formula	symmetry	system	functional	remark	result	expt.
tetragonal Ti2WSi2 (titanium tungsten silicide)	P4/mbm, tetragonal	(100) surface plane, slab thickness = 9.7 Å	HISS+SOC	-	density of states within about 0.2 eV of the Fermi level 0.408 states/eV per atom	-
tetragonal Pt-Ag compound Pt3Ag2(001) surface	I4/mmm, tetragonal	slab thickness = 10.1 Å	optB88-vdW	-	density of states within about 0.2 eV of the Fermi level 1.207 states/eV per atom	-
orthorhombic WCrO4 (tungsten chromium oxide)	Cmmm, orthorhombic	(010) surface plane, slab thickness = 6.7 Å	r2SCAN	not the ground state	work function 5.0 eV	-
Rh8Co	I4/mmm	-	LDA	not the ground state	density of states within about 0.2 eV of the Fermi level 1.409 states/eV per atom; spin polarisation near the Fermi level 4.72 %; largest spin moment on one atom 0.811 μB	-
rhombohedral Al3PO7	R3m, rhombohedral	neutral vacancy on the Al sublattice (V_Al), supercell size: 33 atoms, reference: pure elements	HSE06	-	formation energy 13.4 eV	-
Heusler NbNi2Ga	Fm-3m	-	r2SCAN	-	lattice constant a 5.932 Å; density 8.911 g/cm³; mean distance to the nearest neighbour 2.569 Å; shortest distance between two atoms 2.569 Å	a = 5.956 Å (experimental value quoted from Waki et al.)
orthorhombic CdHg2SSe2(100) surface	Cmc2_1, orthorhombic	slab thickness = 6.4 Å	vdW-DF2	-	ionization potential 6.1 eV	-
orthorhombic Ag-Cu compound Ag7Cu(100) surface	Cmmm, orthorhombic	slab thickness = 7.8 Å	optPBE-vdW	-	work function 4.5 eV	-
InGaAsSb	Pmm2	neutral In-on-As antisite (site 3 of 3), 24-atom cell	r²SCAN+D3(BJ)-ATM	doubtful	net spin moment of the cell 0.296 μB; largest spin moment on one atom 0.036 μB	-
rhombohedral Hf-W-Cr compound Hf2WCr3	R-3m, rhombohedral	-	r2SCAN	-	density of states within about 0.4 eV of the Fermi level 0.591 states/eV per atom	-
monoclinic Ag-In-Sn compound Ag2In5Sn	Cm, monoclinic	-	HSE06	doubtful: it includes the strain energy of another functional's geometry	formation energy 0.0 eV per atom	-
cubic LiCaCoH6 (lithium calcium cobalt hydride)	F-43m, cubic	(110) surface plane, slab thickness = 9.4 Å	vdW-DF-C09	-	calculated band gap 1.8 eV	-
LaRhSn3	I4mm	neutral Sn vacancy (9-fold site), 25-atom cell, from the pure elements	r²SCAN+SOC	doubtful: it includes the strain energy of another functional's geometry	formation energy 1.6 eV	-
Mg3CdTe4	Pm-3m	-	HSE06	-	calculated band gap 0.0 eV	Mg3CdTe4 (alloy, F-43m): band gap 2.8 eV (film)
monoclinic Pb4AsI5	C2/m, monoclinic	-	HSE06	-	shortest distance between two atoms 2.957 Å	-
monoclinic Ca-Y-Cu-Al compound CaY2Cu2Al7	C2/m, monoclinic	neutral vacancy on the Y sublattice (V_Y), 36-atom host supercell	r2SCAN	-	mean outward shift of the defect site's first shell of neighbours -0.010 Å; largest shift of a host atom 0.189 Å	-
monoclinic Sc3In3Ga2N8 (scandium indium gallium nitride)	Pm, monoclinic	Sn on the In site (Sn_In) (site 3 of 3), substitution level 1/6	PBEsol	-	calculated widest gap near the Fermi level 1.129 eV; calculated gap between filled and empty levels 0.000 eV	-
HfNi2Si2	I4/mmm	As substituting for Si, 1 in 18	r2SCAN	-	lattice constant a 3.733 Å; lattice constant c 9.618 Å; mean distance from the doped site to its 5 nearest neighbours 2.313 Å; change in volume per atom 0.441 %	-
HgZnTe2	Pmn21	(100) surface, 8.9 Å film	PBEsol	-	surface energy 0.2 J/m²	-
cubic SrTiO3	Pm-3m	Si substituting for O, 1 in 24	r2SCAN	doubtful: the moment doesn't fit the electron count, so bands are partly filled on this k-mesh	net spin moment of the cell 2.351 μB; largest spin moment on one atom 0.626 μB	-
tetragonal SrZnCl4 (strontium zinc chloride)	I4_1/a, tetragonal	-	HSEsol	-	calculated band gap 5.9 eV	-
tetragonal Cs2SnCl4Br2	I4/mmm, tetragonal	neutral interstitial Cu atom (Cu_i), 36-atom host supercell	r2SCAN	-	largest shift of a host atom 0.251 Å	-
orthorhombic La-Y-In compound LaY3In2(110) surface	Pmc2_1, orthorhombic	slab thickness = 4.7 Å	r2SCAN	-	work function 3.4 eV	-
tetragonal ditungsten boride	I4/mcm, tetragonal	Ir on the W site (Ir_W), substitution level 1/16	OFR2	doubtful: it includes the strain energy of another functional's geometry	substitution energy 0.3 eV	-